compound & symmetry & theory & volume per atom [Å³/atom] & experiment \\
\hline
orthorhombic SrZnGa & No. 44 & PET-OMat-S (machine-learned potential) & 24.3 & - \\
rhombohedral PbSnPo₂ & No. 166 & PET-MAD-S 1.6 (machine-learned potential) & 35.8 & - \\
rhombohedral Sn₂Te₂Se & No. 166 & rVV10 & 31.2 & - \\
orthorhombic CoPd₂ & No. 71 & PET-OMat-S (machine-learned potential) & 14.0 & - \\
orthorhombic Ru₃Ga₂Al & No. 65 & PET-OMat-S (machine-learned potential) & 13.8 & - \\
monoclinic SrLaCa₂Au₄Ga₄ & No. 12 & GGA-PBEsol & 22.0 & - \\
ZrFe3B2 & P6/mmm & GGA-PBEsol & 10.3 & - \\
hexagonal HfTe & No. 187 & r²SCAN+rVV10+SOC & 23.1 & - \\
zinc-blende CdSe & - & PET-MAD-S 1.6+D3(BJ) (machine-learned potential) & 28.4 & CdSe (P63mc): volume 28.05 Å³/atom (diffraction) \\
monoclinic TiZr₄In & No. 10 & r2SCAN meta-GGA & 21.8 & - \\
tetragonal LaAu₄ & No. 139 & PET-MAD-S 1.6 (machine-learned potential) & 21.6 & - \\
hexagonal Ni₂Si & No. 189 & GGA-PBEsol & 10.7 & Ni2Si (P63/mmc): volume 10.51 Å³/atom (diffraction) \\
tetragonal RhZn₈ & No. 139 & r2SCAN meta-GGA & 13.8 & - \\
tetragonal Ba₄Pb₂HfO₈ & No. 139 & SevenNet-0 (machine-learned potential) & 20.4 & - \\
tetragonal SrB₂C₂ & No. 140 & r2SCAN meta-GGA & 11.9 & - \\
monoclinic In₂Al₂P₃Sb & No. 8 & HSE06 hybrid DFT & 24.8 & - \\
imiterite (Ag₂HgS₂) & No. 14 & r2SCAN meta-GGA & 20.8 & volume 20.34 Å³/atom (diffraction) \\
triclinic Ni₃Fe₂Co & No. 1 & r2SCAN meta-GGA & 11.0 & - \\
monoclinic CsLiCuAgBr₄ & No. 5 & BLYP & 34.8 & - \\
trigonal HgGaTeI & No. 156 & SCAN+rVV10 & 33.0 & - \\
monoclinic Sr₂Ni₆Sn & No. 12 & GGA-PBEsol & 16.3 & - \\
orthorhombic LaZn₂Ga₂ & No. 69 & GGA-PBEsol & 19.0 & - \\
V3B3C & Cmcm & r²SCAN+D3(BJ) & 8.4 & - \\
orthorhombic PbCd₃SSe₃ & No. 25 & GGA-PBEsol & 29.6 & - \\
orthorhombic Fr₈HfZrTe₈ & No. 38 & HSE06 hybrid DFT & 54.2 & - \\
triclinic ZnGa₂S₂TeSe & No. 1 & HSE06 hybrid DFT & 24.4 & - \\
In5P3As2 & C2 & r2SCAN meta-GGA & 26.8 & - \\
triclinic ZnGa₂S₂Se₂ & No. 1 & HSE06 hybrid DFT & 22.8 & - \\
orthorhombic HgZn₂S₃ & No. 36 & r²SCAN+D4 & 21.3 & - \\
Na3Sr3AsSb2 & P-62m & PET-MAD-S 1.6 (machine-learned potential) & 30.3 & - \\
orthorhombic TiMo₆ & No. 69 & GGA-PBEsol & 15.3 & - \\
tetragonal Hf₂ZrTi₇Zn₁₀ & No. 107 & GGA-PBEsol & 15.7 & - \\